Computed values

| Crystal | Space group | Case | Functional | Remark | Result | observed |
|---|---|---|---|---|---|---|
| HfTa₂CN₂ | #156 | - | DFT (PBEsol) | - | enthalpy of formation -1.19 eV/atom | - |
| In₂AgCu | #187 | - | DFT (PBEsol) | - | calculated bandgap energy 0.00 eV | - |
| AuCrS₂ | #166 | - | DFT (LDA) | - | cell volume per atom 17.4 Å^3/atom | AuCrS2 (R3m): volume 18.78 Å³/atom (diffraction) |
| BiSbS₃ | - | ultrathin sheet | hybrid DFT (HSE06) | - | calculated bandgap energy 1.41 eV | - |
| MoTe₂ | - | ultrathin sheet | hybrid DFT (HSE06) | - | calculated bandgap energy 1.77 eV | - |
| Pd₅PbSi | #160 | - | SevenNet-l3i5 (machine-learned potential) | - | lowest optical phonon frequency at Γ (imaginary shown as negative) 59.50 cm⁻¹ | - |
| ideal beta-cristobalite GeO₂ | #227 | +2% (110) biaxial strain, out-of-plane dimension fixed | AM05 | - | strain energy Es 12.50 meV/atom; average in-plane normal stress (+ tensile, − compressive) 4.428 GPa | - |
| WZrTiS₆ | - | ultrathin sheet | DFT (PBE) | - | DOS near EF (about ±0.2 eV) 0.596 states/eV per atom | - |
| TiWO₅ | #38 | - | PET-OMAD-S (machine-learned potential) | - | cell volume per atom 12.9 Å^3/atom | - |
| NbSSe | - | ultrathin sheet | DFT (PBEsol) | doubtful | work function 5.88 eV | - |
| HfZrO₄ | #65 | under biaxial strain of -1.5% in the (001) plane | DFT (PBE) | - | cell volume per atom 12.7 Å^3/atom | - |
| Zr₂N₂ClBr | #25 | under biaxial strain of -0.8% in the (001) plane | MACE-MPA-0+D3(BJ) (machine-learned potential) | - | strain energy Es 1.542 meV/atom; average in-plane normal stress (+ tensile, − compressive) -1.508 GPa | - |